With revPBE, we obtain for bertrandite Be4Si2O7(OH)2 a G (polycrystalline average) of 71.4 GPa, a Young's modulus (isotropic average) of 164 GPa, an isotropic Poisson ratio ν of 0.147, a C11 of 224 GPa, a C12 of 21.9 GPa and a C13 of 28.8 GPa. With r²SCAN0, we obtain for orthorhombic BeSiN2 (Pna21) a G (polycrystalline average) of 196 GPa, a Young's modulus (isotropic average) of 466 GPa, an isotropic Poisson ratio ν of 0.187, a C11 of 552 GPa, a C12 of 132 GPa and a C13 of 85.3 GPa. In experiments on GaAsO4 (P3121), the C11 is 59.3 GPa (by Brillouin spectroscopy, on a single crystal) and the C12 is 21.1 GPa (single crystal, Brillouin spectroscopy). Calculations on α-quartz-type GaAsO4 with revPBE yield a G (polycrystalline average) of 23.4 GPa, a Young's modulus (isotropic average) of 57.0 GPa, an isotropic Poisson ratio ν of 0.218, a C11 of 53.9 GPa, a C12 of 17.2 GPa and a C13 of 22.1 GPa. As measured, FeSi (P213) has a shear modulus of 116.5 GPa (ultrasonic interferometry with synchrotron X-rays), a Young's modulus of 312 GPa (polycrystal, 273 K, flexural resonance), a C11 of 316.7 GPa (single crystal, 300 K) and a C12 of 112.9 GPa (single crystal, 292.8 K, ultrasonic pulse-echo). With rev-vdW-DF2, we obtain for ε-FeSi (No. 198) a G (polycrystalline average) of 143 GPa, a Young's modulus (isotropic average) of 353 GPa, an isotropic Poisson ratio ν of 0.233, a C11 of 386 GPa, a C12 of 137 GPa and a C13 of 137 GPa.